{"compound": "NiPtF6", "space_group": "R-3", "experimental value": "volume = 12.00 Å³/atom (diffraction)", "method": "BLYP", "volume per atom [A^3/atom]": 12.8}
{"compound": "Ga2W", "space_group": "R-3m, no. 166", "method": "BEEF-vdW", "volume per atom [A^3/atom]": 17.2}
{"compound": "Heusler GaMnCo2", "system": "-1% equibiaxial strain in (111)", "method": "GGA-PBEsol", "volume per atom [A^3/atom]": 11.0}
{"compound": "AlGaNP", "space_group": "R3m, no. 160", "method": "HSE", "volume per atom [A^3/atom]": 15.3}
{"compound": "YbK2Cl4", "space_group": "I4/mmm, no. 139", "method": "HSE", "volume per atom [A^3/atom]": 33.4}
{"compound": "SrSiP", "space_group": "P4/nmm, no. 129", "method": "MACE-MPA-0 (machine-learned potential)", "volume per atom [A^3/atom]": 26.3}
{"compound": "Hf2NbTe6", "space_group": "P-31m", "method": "HSE06+D3(BJ)", "volume per atom [A^3/atom]": 26.2}
{"compound": "WSTe", "space_group": "R3m", "system": "at 3 GPa", "method": "rev-vdW-DF2", "volume per atom [A^3/atom]": 20.4}
{"compound": "HgCN2 (mercury(II) cyanamide)", "space_group": "P2_1/c, no. 14", "system": "under uniaxial strain of +1.2% in the [001] direction", "experimental value": "unstrained HgCN2 (P21/c): volume = 15.25 Å³/atom (diffraction)", "method": "rVV10", "volume per atom [A^3/atom]": 15.8}
{"compound": "Pd5Pt", "space_group": "Cmmm, no. 65", "method": "SevenNet-l3i5 (machine-learned potential)", "volume per atom [A^3/atom]": 15.4}
{"compound": "NaCsO2Cl", "space_group": "Cm, no. 8", "method": "r²SCAN", "volume per atom [A^3/atom]": 22.8}
{"compound": "Au8Mo", "space_group": "I4/mmm, no. 139", "method": "r²SCAN", "volume per atom [A^3/atom]": 17.6}
{"compound": "ordered In0.6Al0.4P", "space_group": "I-4m2, no. 119", "system": "-2% equibiaxial strain in (001)", "method": "PET-OMat-S (machine-learned potential)", "volume per atom [A^3/atom]": 23.5}
{"compound": "Fe2P-type Pt2Ge", "method": "r²SCAN", "volume per atom [A^3/atom]": 15.5}
{"compound": "Al2Ga2P3N", "space_group": "R3m, no. 160", "method": "mBEEF", "volume per atom [A^3/atom]": 17.7}
{"compound": "Ru2NbHfN4", "space_group": "P3m1, no. 156", "method": "r²SCAN", "volume per atom [A^3/atom]": 12.5}
{"compound": "TaMo4", "space_group": "I4/m", "system": "+2.4% biaxial strain in the (001) plane", "method": "HSE", "volume per atom [A^3/atom]": 16.4}
{"compound": "Al4CoRh2", "space_group": "R-3m, no. 166", "method": "MACE-MPA-0 (machine-learned potential)", "volume per atom [A^3/atom]": 14.4}
{"compound": "AlRhCo2", "space_group": "P4/mmm, no. 123", "method": "r²SCAN", "volume per atom [A^3/atom]": 12.5}
{"compound": "Al2CaB2O7", "space_group": "R32, no. 155", "method": "MACE-MPA-0 (machine-learned potential)", "volume per atom [A^3/atom]": 13.5}
{"compound": "BeS (beryllium sulphide)", "space_group": "P4_2/mnm, no. 136", "system": "+1.5% equibiaxial strain in (001)", "method": "GGA-PBEsol", "volume per atom [A^3/atom]": 15.3}
{"compound": "AlGa2AuIr2Ti3", "space_group": "Amm2, no. 38", "method": "SOGGA11", "volume per atom [A^3/atom]": 15.9}
{"compound": "Al2GaScN4", "space_group": "Cmmm, no. 65", "system": "under uniaxial strain of +2.4% in the [100] direction", "method": "GGA-PBEsol", "volume per atom [A^3/atom]": 9.5}
{"compound": "Al4CdMgO8", "space_group": "F-43m, no. 216", "method": "r2SCAN+D3(BJ)", "volume per atom [A^3/atom]": 9.9}
{"compound": "Rb4HCl3", "space_group": "Cmmm, no. 65", "system": "external pressure of 2 GPa", "method": "PET-MAD-S 1.6+D3(BJ) (machine-learned potential)", "volume per atom [A^3/atom]": 30.3}
{"compound": "Mg2PdAg", "space_group": "Fm-3m", "method": "MACE-MPA-0 (machine-learned potential)", "volume per atom [A^3/atom]": 17.3}
{"compound": "wurtzite aluminum arsenide", "system": "under uniaxial strain of -1.2% in the [0001] direction", "experimental value": "unstrained AlAs (F-43m): volume = 22.67 Å³/atom (diffraction)", "method": "r²SCAN", "volume per atom [A^3/atom]": 22.7}
{"compound": "AgLiO", "space_group": "Cmmm, no. 65", "method": "r2SCAN-L", "volume per atom [A^3/atom]": 12.2}
{"compound": "BiBaNa", "space_group": "P4/nmm, no. 129", "experimental value": "BiBaNa (P-62m): volume = 36.16 Å³/atom (diffraction)", "method": "r²SCAN", "volume per atom [A^3/atom]": 37.2}
{"compound": "Zr3CuN4", "space_group": "I4/mmm, no. 139", "method": "GGA-PBEsol", "volume per atom [A^3/atom]": 11.5}
{"compound": "Zn2PdBaGe", "space_group": "Imm2, no. 44", "system": "external pressure of 2 GPa", "method": "BEEF-vdW", "volume per atom [A^3/atom]": 21.8}
{"compound": "Hg4MgSTe4", "space_group": "Imm2, no. 44", "system": "under uniaxial strain of -2% in the [001] direction", "method": "GGA-PBEsol", "volume per atom [A^3/atom]": 31.8}